When PdP2 (C2/c) is calculated with r2SCAN meta-GGA, the mean atomic volume is 16.9 Å3/atom.
When SrZn2Sb2 (P-3m1) is measured, the volume is 27.06 Å³/atom (diffraction). We ran r2SCAN meta-GGA on SrZn2Sb2 (P-3m1) and found that its mean atomic volume is 27.2 Å3/atom.
When Na5Co2F12 (P1) is calculated with r2SCAN+U, the mean atomic volume is 12.7 Å3/atom.
We ran r2SCAN+D4 on BiAsI2Br4 (P-1) and found that its mean atomic volume is 36.7 Å3/atom.
As measured, Sr2Si (Pnma) has a volume of 33.35 Å³/atom (diffraction). When orthorhombic Sr2Si (Pnma) is calculated with r2SCAN+rVV10, the mean atomic volume is 32.9 Å3/atom.
We ran HSE06+D3 on LuOCl (R-3m) and found that its mean atomic volume is 17.8 Å3/atom.
Experiment gives Li2TiO3 (C2/c) a volume of 8.86 Å³/atom (diffraction). We ran DFT (PBE) on Li2TiO3 (Cmcm) and found that its mean atomic volume is 10.6 Å3/atom.
We ran r2SCAN+U on Sr3Fe2SiO8 (Pmc21) and found that its mean atomic volume is 13.1 Å3/atom.